According to DFT (PBEsol), Ga4NP2Sb in P-4m2 has a N(E) within ~0.2 eV of E_F of 0.087 states/eV per atom. At the DFT (PBE) level, antiperovskite Ca3SnO in Pm-3m (+2.25% uniaxial strain along [001], other dimensions held) (remark: without LO-TO splitting) shows a highest phonon wavenumber at q = 0 (without LO–TO splitting) of 279 1/cm. At the MS2 level, TiTaW in Imma shows a N(E) within ~0.2 eV of E_F of 0.914 states/eV per atom. Measurements on AlAs (zinc blende, F-43m) at ambient pressure find a highest zone-centre phonon of 363 cm⁻¹ (Raman). At the DFT (PBE) level, zinc-blende AlAs (at 2 GPa) (remark: without LO-TO splitting) shows a highest phonon wavenumber at q = 0 (without LO–TO splitting) of 357 1/cm.